Calculated properties

[r²SCAN] BaB2O3(OH)2 [P2/c]: elastic constant (C46) = -8.1 GPa
[r²SCAN] MgB7 [Imma]: r2SCAN gap without the coupling = 1.69 eV; vs experiment: band gap 1.9 eV (single crystal, UV-vis spectroscopy)
[r²SCAN] MgPd3Au [C2/c]: interband ε2 (3 eV) = 11, interband ε2 (5 eV) = 4.8
[r²SCAN] HfPtCuIn [F-43m]: elastic constant (C11) = 180 GPa, elastic constant (C12) = 154 GPa, elastic constant (C44) = 80.5 GPa